r2SCAN gives orthorhombic ordered CsMg0.5Cd0.5As0.5P0.5 (I2_12_12_1, No. 24) an electron effective mass of 0.25 m_e.

HSEsol predicts that orthorhombic Y2Ru2Zn (Immm, No. 71) has a volume of 19.2 Å³/atom.

r2SCAN gives Mg2CdZnO4 (R-3m) a volume of 10.3 Å³/atom.

PBEsol predicts that trigonal MgYIr2Ga2 (P-3m1, No. 164) has a volume of 17.2 Å³/atom.

r2SCAN gives Ba3SrTa2O9 (P-3m1) (-1% biaxial strain in the (0001) plane) a calculated smallest direct gap of 4.100 eV.

LDA gives monoclinic HfZrTiS6 (Cm, No. 8) (remark: doubtful) an electron effective mass of 0.69 m_e.

LDA predicts that orthorhombic MgGa2SnN4 (Pmm2, No. 25) has a volume of 12.3 Å³/atom.

r2SCAN gives face-centered cubic Pt ([001] axis strained uniaxially by +1%) a resistivity from phonons at 300 K (in the basal plane) of 10.25 μΩ cm, a resistivity from phonons at 300 K (along c) of 10.10 μΩ cm, an electron-phonon coupling constant λ of 0.686 and an electrons' mean free path at 300 K of 5.058 nm. Experiment gives unstrained Pt (Fm-3m) an electron–phonon coupling constant of 0.6 (empirical, from tunnelling, Tc and specific heat). Experiment gives unstrained Pt (face-centered cubic, Fm-3m) a resistivity of 10.6 μΩ cm. Experiment gives unstrained Pt (fcc, Fm-3m) a resistivity of 9.83 μΩ cm (293 K).

SevenNet-l3i5 (machine-learned potential) predicts that KRb3Br2Cl2F4 (Amm2) has a formation energy of -1.87 eV/atom.

r2SCAN+rVV10 predicts that tetragonal LaZrTaO6 (P4_2nm, No. 102) has an electron effective mass of 2.13 m_e.

LDA gives orthorhombic TaCo3 (Pmmn, No. 59) (remark: doubtful: it includes the strain energy of another functional's geometry) a formation energy of -0.18 eV/atom.

MACE-MPA-0 (machine-learned potential) predicts that NaMgSb (F-43m) has a volume of 27.8 Å³/atom. As measured, NaMgSb (P4/nmm) has a volume of 27.57 Å³/atom (diffraction).

r2SCAN predicts that tetragonal LiFe2SiP (I4mm, No. 107) has a volume of 13.0 Å³/atom.

r2SCAN gives monoclinic Al2Ge2O7 (C2/m, No. 12) an electron effective mass of 0.36 m_e.

DD-PBE0 gives monoclinic ordered Al0.4In0.2Ga0.4As (Cm, No. 8) (-1.2% (010) biaxial strain) a calculated smallest direct gap of 1.352 eV.

r2SCAN predicts that monoclinic CuNiGe3O8 (Cm, No. 8) (-0.75% (100) biaxial strain) (remark: without LO-TO splitting) has a highest zone-center phonon of 754 cm-1.

PBEsol predicts that triclinic In2Al3GaP6 (P1, No. 1) has a static dielectric constant of 12.0.

PBEsol predicts that rhombohedral InGa4Al2Sb7 (R3m, No. 160) has a lowest optical phonon at the zone centre (negative if imaginary) of 24.18 cm⁻¹, a mean lattice thermal conductivity at 300 K of 12.97 W/(m K) and a mean lattice thermal conductivity at 300 K with a single isotope of each element of 13.14 W/(m K).

TASK predicts that orthorhombic ordered In0.25Ga0.75P0.25Sb0.75 (Amm2, No. 38) has a density of states within about 0.2 eV of the Fermi level of 0.023 states/eV per atom.

r2SCAN+D3(BJ) gives 1T-TaSe2 (P-3m1, No. 164) (+2% strain along [1-100], no Poisson relaxation) a density of states within about 0.2 eV of the Fermi level of 0.548 states/eV per atom, a mean Fermi velocity of 5.014 10⁵ m/s, an energy relative to the unstrained cell of 3.934 meV/atom and a uniaxial stress, positive in tension of 2.661 GPa.

PBEsol gives trigonal RuRh2Ag (P3m1, No. 156) (remark: without LO-TO splitting) a highest zone-center phonon of 260 cm-1.

HSE12s predicts that tetragonal ordered CuGa0.5Al0.5S2 (I-42m, No. 121) has a calculated band gap of 2.46 eV.

HSE06 gives orthorhombic TiAlSi (Cmcm, No. 63) (fixed TiGaSi cell) a density of states within about 0.2 eV of the Fermi level of 0.326 states/eV per atom.

PBEsol gives orthorhombic NbMo2Si6 (C222, No. 21) (-1% (001) biaxial strain) a volume of 13.4 Å³/atom.